Calculated properties

r2SCAN meta-GGA predicts that Pb3CdTe2S2 (space group Pmmm) (remark: doubtful) has a hole mass (harmonic mean over directions) of 0.087 m_e.
DFT-LDA predicts that BaCaW2O8 (space group I-4) (remark: doubtful) has a mean electron mass of 1.84 m_e.
PET-OMAD-S (machine-learned potential) gives Mg2Hf2Pd (space group I4/mmm) a shear modulus (Hill average) of 32.78 GPa, a Young's modulus (Hill average) of 84.96 GPa, an elastic constant C11 of 107.3 GPa, an elastic constant C12 of 57.85 GPa, an elastic constant C13 of 55.09 GPa and an elastic constant C33 of 81.51 GPa.
PET-MAD-S 1.6 (machine-learned potential) gives K2LiOCl (space group P4/mmm) a volume of 21.1 Å³/atom.
r2SCAN+D3(BJ) predicts that Ag2HfBr5Cl (space group Cm) (remark: doubtful) has a hole mass (harmonic mean over directions) of 1.711 m_e.
optB88-vdW gives Mg3Hg2ZnTe6 (space group P3m1) (remark: doubtful: it includes the strain energy of another functional's geometry) an energy of formation of -0.55 eV/atom.
r2SCAN+SOC gives AgCNS (space group R3m) a volume of 22.7 Å³/atom. When AgCNS (C2/c) is measured, the volume is 18.00 Å³/atom (293 K, diffraction).
r2SCAN meta-GGA predicts that PtSi2 (space group Pnnm) has a density of states within about 0.2 eV of the Fermi level of 0.312 states/eV per atom, a Drude plasma energy (mean over directions) of 4.047 eV and a resistivity times mean free path, ρλ (mean over directions) of 17.89 10⁻¹⁶ Ω m².
PET-OMat-S (machine-learned potential) gives FeMn4 (space group I4/m) (under 12 GPa pressure) a highest zone-centre vibration of the computed cell of 295.1 cm⁻¹.
SCAN predicts that Mg3Nb2O8 (space group C2/m) (-4.5% uniaxial deformation along [001], cell otherwise fixed) has a calculated smallest direct gap of 4.997 eV.
r2SCAN meta-GGA predicts that B7N4P3 (space group I-4m2) (under 3 GPa pressure) has a change in volume of -1.137 %.
PET-MAD-S 1.6 (machine-learned potential) predicts that CaSrNF (space group R3m) has a volume of 17.6 Å³/atom.